Computed values

Task: estimate the r²SCAN result for AgHgGaTe3 (Cm).
Answer: V/N 32 Å³ per atom

Measurements on ReO3 (Pm-3m) find a volume of 13.02 Å³/atom (diffraction).
Task: estimate the r²SCAN result for ReO3 (P6/mmm).
Answer: V/N 14 Å³ per atom

In experiments on LiVS2 (P-3m1), the volume is 15.19 Å³/atom (diffraction).
Q: What does r²SCAN give for LiVS2 (C2/m)?
A: The V/N is 16 Å³ per atom.

Experiment gives Li2O2 (P63/mmc) a volume of 8.37 Å³/atom (diffraction).
Task: estimate the r²SCAN result for Li2O2 (P-62m).
Answer: V/N 8 Å³ per atom

Q: What does r²SCAN give for Li2ZnSeS (R3m)?
A: The V/N is 19 Å³ per atom.

Task: estimate the r²SCAN result for Li6MgCl8 (P-42m).
Answer: V/N 22 Å³ per atom

Q: What does r²SCAN give for Dy6SbO12 (R-3)?
A: The V/N is 14 Å³ per atom.

Task: estimate the r2SCAN+rVV10 result for PbBi2Se4 (R-3m).
Answer: V/N 29 Å³ per atom